DFT results

tetragonal TiW2 in I4/mmm, no. 139
functional: SCAN
DOS near E_F (about ±0.2 eV): 0.945 states/eV per atom
Fermi-surface average of v_F: 4.213 10⁵ m/s

TbMnSi in Pnma
functional: DFT-PBE
ΔH_f: -0.53 eV/atom

tetragonal Nb5Te4 in I4/m, no. 87, on the lattice of Nb5Se4
functional: vdW-DF
DOS near E_F (about ±0.2 eV): 0.567 states/eV per atom

orthorhombic barium titanium sulfide in Amm2, no. 38
functional: DFT-PBE
mean atomic volume: 23.0 Å^3/atom
expt.: BaTiS3 (P63/mmc): volume 22.92 Å³/atom (diffraction)

FeAsO4 in Cmcm
functional: DFT-PBE
net magnetic moment μ: 0.81 μB per atom

orthorhombic gallium vanadate in Cmmm, no. 65
functional: DFT-r2SCAN
remark: doubtful: it includes the strain energy of another functional's geometry
ΔH_f: -2.25 eV/atom

trigonal Sc2Ge2Te5 in P-3m1, no. 164, -1.6% biaxial strain in the (10-10) plane
functional: DFT-HSE06
calculated band gap: 0.87 eV

TiNbGe2 in Amm2
functional: DFT (LDA)
ΔH_f: -0.41 eV/atom

tetragonal calcium disilicide in I41/amd, no. 141, on the lattice of EuSi2
functional: DFT-PBE
average nearest-neighbor distance ⟨d_NN⟩: 2.576 Å
average of the 12 shortest interatomic distances from the Ca site: 3.179 Å

orthorhombic IrPdSi2 in Pmc21, no. 26
functional: DFT-PBE
mean atomic volume: 14.8 Å^3/atom

monoclinic NiCr2P2O10 in P21/c, no. 14
functional: PBE+U
net magnetic moment μ: 0.13 μB per atom

cubic Sr2CdReO6 in Fm-3m, no. 225
functional: SevenNet-l3i5 (machine-learned potential)
mean atomic volume: 14.4 Å^3/atom